cubic perovskite BaTiO$_{3}$, (110) biaxial strain, ε = +1.5% | PBE | calculated min. direct gap 1.796 eV [experiment: unstrained BaTiO3 (Pm-3m): band gap = 3.41 eV (thermal gap from high-temperature equilibrium conductivity (above 600 C), conductivity minimum vs PO2)]
Ruddlesden-Popper Sr$_{2}$SnO$_{4}$ (I4/mmm) | LDA (VWN) | calculated min. direct gap 2.818 eV [experiment: Sr2SnO4 (Cmce): optical gap = 4.6 eV (roughly, at an unstated temperature, by optical absorption)]
CdZnS2 (R3m) | PBE0@PBE | calculated min. direct gap 3.091 eV
rhombohedral WS$_{2}$, pressure: 4.5 GPa | HSE06@PBE | calculated min. direct gap 2.482 eV [experiment: WS2 (3R, R3m) at ambient pressure: smallest direct gap = 2.06 eV (77 K, A exciton transition energy, exciton binding not added)]
GeSiO4 (P21/c) | HSE06@PBE | calculated min. direct gap 4.958 eV
SiP$_{2}$O$_{7}$ (P6$_{3}$/m), relaxed from P63/m | HSE06@PBE | calculated min. direct gap 8.129 eV
Na3NbO8 (I-42m) | r2SCAN | calculated min. direct gap 3.267 eV
Fe$_{4}$GeSi$_{3}$ (R3) | revPBE (remark: doubtful: the gap is so narrow that the bands may be crossed or inverted) | calculated min. direct gap 0.160 eV
wurtzite AlAs (P63mc) | HSE06@PBE | calculated min. direct gap 2.487 eV [experiment: AlAs (zinc blende, F-43m): smallest direct gap = 2.9 eV (photoresponse of surface barrier contact)]
YGaAl$_{2}$N$_{4}$ (Pm) | HSEsol | calculated min. direct gap 3.885 eV
Mo$_{4}$SeTe$_{7}$ (Pm), (001) biaxial strain, ε = -2.4% | HSE06@PBE | calculated min. direct gap 1.145 eV
LaCuOSe (P4/nmm), -1% biaxial strain in the (110) plane | LDA (VWN) | calculated min. direct gap 1.387 eV [experiment: unstrained LaCuOSe (ZrCuSiAs type, P4/nmm): band gap = 2.8 eV]
MgZnO2 (Pmc21), +2% uniaxial strain along [100] | PBE0@PBE | calculated min. direct gap 4.559 eV [experiment: MgZnO2 (alloy, P63mc): band gap = 4.5 eV (film)]
tetragonal KNbO$_{3}$ | B3PW91 | calculated min. direct gap 4.087 eV
MgSn2ZnO4 (P4/nmm), at 1 GPa | HSEsol | calculated min. direct gap 2.118 eV
Zn$_{2}$SeTe (P$\bar{4}$m2) | HSE06 | calculated min. direct gap 1.821 eV [experiment: ZnSe0.5Te0.5 (alloy, F-43m): band gap = 2.3 eV]
Sn$_{3}$GeSi$_{2}$N$_{8}$ (Pm), (010) biaxial strain, ε = +1.5% | PBEsol | calculated min. direct gap 0.947 eV
SrAl$_{2}$HfO$_{6}$ (Imm2), (100) biaxial strain, ε = +3% | HSE06@PBE | calculated min. direct gap 6.008 eV
cubic AlCl3 (Pm-3m, No. 221) | HSE06 | calculated min. direct gap 2.568 eV
PbSnSTe (R3m), (11$\bar{2}$0) biaxial strain, ε = -1.2% | r2SCAN | calculated min. direct gap 0.483 eV
Pb$_{2}$Hg$_{2}$SeTe$_{3}$ (Cm) | HSE06 | calculated min. direct gap 1.119 eV
Ba$_{2}$TiPbO$_{6}$ (Amm2) | PBE | calculated min. direct gap 1.338 eV
Al$_{2}$ZrO$_{5}$ (Cmcm), +2.25% shear, axes [100] and [001] | mBJ | calculated min. direct gap 5.904 eV
In$_{2}$AlSb$_{3}$ (P3m1), -2% [11$\bar{2}$0] uniaxial strain | PBE0 (remark: doubtful: the step to a band edge, which was taken from another method's bands, may not hold here) | calculated min. direct gap 1.677 eV
Al$_{5}$P$_{4}$As (I$\bar{4}$) | PBEsol | calculated min. direct gap 1.821 eV
ScTaO4 (I41md) | HSE06 | calculated min. direct gap 5.042 eV
SnGeSi$_{6}$O$_{16}$ (C2), (010) biaxial strain, ε = +1% | HSE06@PBE | calculated min. direct gap 5.846 eV
In$_{2}$Ga$_{3}$P$_{5}$ (R3m), pressure: 4 GPa | PBEsol0 | calculated min. direct gap 2.416 eV [experiment: Ga0.6In0.4P (alloy, F-43m): band gap = 1.85 eV (approximate, 30-35 nm film made by In ion implantation into GaP(111) and annealing)]
Li2PbMgP2O8 (P-3), +1.6% uniaxial strain along [11-20] | rev-vdW-DF2 | calculated min. direct gap 4.740 eV
LiNiO6Cl (P312), -1% biaxial strain in the (11-20) plane | PBE | calculated min. direct gap 1.253 eV
SnZnS$_{2}$ (Cm) | HSE06@PBE | calculated min. direct gap 2.076 eV
B1 SrTe, (001) biaxial strain, ε = +1.5% | HSE06@PBE | calculated min. direct gap 3.256 eV [experiment: unstrained SrTe (Fm-3m): smallest direct gap = 3.6 eV (optical spectroscopy)]